Ta2RuAl3 [P63/mmc, No. 194], (10-10) face, film thickness 8.8 Å | HSE06 | computed E_gap 0.00 eV
Ru2BiO6 [P-31m, No. 162] | r2SCAN | computed E_gap 0.00 eV
YAgSnTe3 [P21/m, No. 11] | HSE06 | computed E_gap 1.23 eV
ScHf2Rh4Zn [R-3m, No. 166], (10-10) face, film thickness 3.9 Å | PBEsol | computed E_gap 0.00 eV
Ag2HgI4 [I-42m, No. 121], (101) face, film thickness 5.7 Å | HSE12s | computed E_gap 3.07 eV [lab value: Ag2HgI4 (I-4): band gap = 2.45 eV (nanostructure, diffuse reflectance)]
Sc4RhPd2Ga [R-3m], (10-10) surface, 5.3 Å film | HSE06 | computed E_gap 0.00 eV
WCoNi [C2, No. 5] | HSE12s | computed E_gap 0.00 eV
Li3CuCl4 [R3m, No. 160], (11-20) face, film thickness 7.6 Å | HISS | computed E_gap 4.94 eV
ZrVSb, slab model of the (100) surface, thickness: approx. 8 Å, indexing: ordered cell | HSEsol | computed E_gap 0.00 eV
Mn2Ga2Si, slab model of the (0001) surface, around 10 Å in thickness, indices relative to the ordered structure's axes, outermost Ga exchanged for In | HSEsol | computed E_gap 0.00 eV
TiP2O6F2 [P-3m1, No. 164], freestanding sheet, N = 2 layers | HISS | computed E_gap 4.98 eV
Sr2InAu3Ge4 [P-4m2, No. 115] | optPBE-vdW | computed E_gap 0.00 eV
LaO3 [Cmcm], (100) surface, 10.1 Å film | PBEsol | computed E_gap 0.00 eV
KNaLaNbO5 [P4/nmm, No. 129] | HSE12s | computed E_gap 5.28 eV
Ca2RhZn3, slab model of the (10-10) surface, around 9 Å in thickness, indices relative to the ordered structure's axes, outermost Ca exchanged for Y | HSE06 | computed E_gap 0.00 eV
Pd2Au4In3 [C2/c, No. 15], (001) face, film thickness 5.1 Å | HSE06 | computed E_gap 0.00 eV